Within PBEsol, W2TiB6 (R-3m) is found to have an atomic volume of 8.6 Å³/atom. Within PBE, ordered Hg0.25Zn0.75Se (P3m1) is found to have a lowest Γ-point phonon frequency excluding acoustic modes (imaginary reported as negative) of 23.99 cm⁻¹. Within PBEsol, Fe2MgO4 (I41/amd) (uniaxial [100] strain of -0.8%) is found to have a lattice parameter c of 8.633 Å, a density of 4.444 g/cm3, a mean nearest-neighbor separation of 1.987 Å, a minimum distance from O to its nearest neighbors of 1.980 Å, a longest O bond length in the first coordination shell of 2.058 Å and an average strain perpendicular to the loading direction of 0.234 %. Experiment gives unstrained Fe2MgO4 (spinel, Fd-3m) a density of 4.51 g/cm³. Within PBE, Zr8CN7 (C2/m) is found to have a formation enthalpy of -1.65 eV per atom. Within SCAN, Ga3N2As (I-4m2) (ε_biax = -1.5% in the (100) plane) is found to have an electronic density of states near the Fermi level (within about 0.2 eV) of 0.067 states/eV per atom. Within PBEsol, ordered Mg0.75Zn0.25O (C2/m) is found to have a lowest Γ-point phonon frequency excluding acoustic modes (imaginary reported as negative) of 152.5 cm⁻¹, an orientationally averaged electronic relative permittivity εr,∞ of 3.595 and a static refractive index n(0) averaged over directions of 1.896. Within BLYP, W7Ta (C2/m) ((001) in-plane biaxial strain of -2.25%, no out-of-plane cell relaxation) is found to have an electronic density of states near the Fermi level (within about 0.2 eV) of 0.417 states/eV per atom. Within r2SCAN+D3(BJ), Cd4SSeTe2 (Pm) is found to have a computed minimum vertical band gap of 0.590 eV. AgLiH2O2 (Pm) (at 4 GPa) was studied in RPBE (remark: doubtful: so small a gap may close between the k-points), where its computed electronic band gap equals 0.06 eV. SnSi3 (P-4m2) (+1.2% shear strain between [001] and [100]) was studied in WC, where its computed electronic band gap equals 0.22 eV. Within HSE06@PBE, Al2GaN3 (P-3m1) (ε_biax = +1.2% in the (10-10) plane) is found to have a computed minimum vertical band gap of 5.187 eV. Measurements on Al2GaN3 (alloy, P63mc) find a band gap of 4.87 eV (film, optical transmittance and reflectance). CuPt-ordered Ga2PAs (R3m) (on the lattice of Al2PAs) was studied in MACE-MPA-0 (machine-learned potential), where its lowest Γ-point phonon frequency excluding acoustic modes (imaginary reported as negative) equals 74.25 cm⁻¹. ScAuTe2 (R3m) was studied in PBE (remark: without LO-TO splitting), where its highest phonon wavenumber at q = 0 (without LO–TO splitting) equals 261 cm⁻¹. Within LDA, CuNiRh2 (Cm) (uniaxial [100] strain of -0.75%) is found to have a longest Cu bond length in the first coordination shell of 2.633 Å and an average strain perpendicular to the loading direction of 0.302 %. Co2Sc3Ge3 (Cmcm) (ε_biax = +2% in the (001) plane) was studied in r2SCAN, where its lattice parameter a equals 4.090 Å, its lattice constant b equals 10.05 Å, its lattice parameter c equals 13.02 Å, its density equals 5.843 g/cm3, its mean nearest-neighbor separation equals 2.523 Å and its minimum distance from Ge to its nearest neighbors equals 2.328 Å. Measurements on Co2Sc3Ge3 (Cmcm) find a = 4.078, b = 9.93, c = 13.243 Å (diffraction, on the paper's own axes). NiCoGeSi (P21) was studied in LDA (remark: doubtful: it includes the strain energy of another functional's geometry), where its formation enthalpy equals -0.43 eV per atom.